Calculated properties

| crystal | space group | case | experiment | theory | volume [A^3/atom] |
|---|---|---|---|---|---|
| ordered In<sub>0.4</sub>Al<sub>0.6</sub>P<sub>0.2</sub>As<sub>0.8</sub> | #8 | - | - | PBE | 25.2 |
| Zn<sub>15</sub>ZrEu<sub>4</sub> | #166 | - | - | PBE+U | 21.2 |
| gamma-Ge<sub>3</sub>N<sub>4</sub> | #227 | - | - | PBEsol | 10.0 |
| Fe<sub>2</sub>LaGe<sub>2</sub> | #139 | - | - | RPBE | 17.9 |
| ordered In<sub>0.5</sub>Al<sub>0.5</sub>P<sub>0.5</sub>As<sub>0.5</sub> | #160 | (10-10) in-plane biaxial strain of -1% | - | PET-MAD-S 1.6 (machine-learned potential) | 24.0 |
| NiPdGe<sub>2</sub> | #26 | - | - | r²SCAN | 14.7 |
| Zn<sub>3</sub>S<sub>2</sub>Se | #186 | - | - | PET-OMat-S (machine-learned potential) | 21.3 |
| NiSi<sub>2</sub> | #225 | (110) in-plane biaxial strain of +2% | unstrained NiSi2 (Fm-3m): volume 13.17 Å³/atom (diffraction) | MACE-MPA-0 (machine-learned potential) | 13.7 |